formula; space group; system; measured; method; result
monoclinic SiC (010); #8; 5.6 Å thick film; SiC (hexagonal, P63mc): mean surface energy = 3 J/m²; GGA-PBE; surface energy 1.37 J m-2
NbC; -; thin film exposing the (0001) face, ~9 Å thick, outermost Nb replaced by In; -; WC; density of electronic states g(E) within roughly 0.2 eV on either side of the Fermi level 0.183 states/eV per atom
monoclinic Sn4VS10; #12; free-standing 2D crystal, 1-layer; -; PBE+D3(BJ); E_f -0.49 eV/atom
trigonal Ga4Te3Se; #164; Sb_{Te} center (site 3 of 3), 1-in-18 replacement; -; MACE-MPA-0+D3(BJ) (machine-learned potential); substitutional energy 0.85 eV
tetragonal NbTaC2; #123; -; -; r2SCAN+D3(BJ); "density of electronic states g(E) within roughly 0.2 eV on either side of the Fermi level 0.322 states/eV per atom; average band velocity magnitude at EF 9.060 10⁵ m/s; VRH shear modulus G 246.2 GPa; E_VRH 592.7 GPa; c11 642.2 GPa; c12 237.7 GPa"
GaP; -; thin film exposing the (110) face, slab thickness of about 10 Å; -; GGA-PBEsol; "a 3.846 Å; lattice parameter b 5.439 Å; average nearest-neighbor distance 2.336 Å; geometric thickness (center to center of the outermost atoms) 8.099 Å"
TiP-type ZrAs (11-20); -; 5.7 Å thick film; -; GGA-PBEsol; "average nearest-neighbor distance 2.589 Å; height difference between the highest and lowest nuclei in the film 4.216 Å; shortest interatomic distance 2.535 Å"
rhombohedral Zn3S2Te; #146; -; -; GGA-PBEsol; cell volume per atom 21.9 A^3/atom
rhombohedral Ni2H; #166; -; -; MACE-MPA-0 (machine-learned potential); cell volume per atom 7.9 A^3/atom
monoclinic GeSi5N8; #6; -; -; PBE+D3; "computed widest gap in the density of states around EF 4.032 eV; computed gap between the highest occupied and lowest unoccupied levels 4.032 eV"
β-CsCl (110); -; 12.2 Å thick film; bulk CsCl (Pm-3m): band gap = 8.3 eV; LDA; computed Eg 4.07 eV
trigonal Ta2HfC3; #164; -; -; MACE-MPA-0 (machine-learned potential); cell volume per atom 11.5 A^3/atom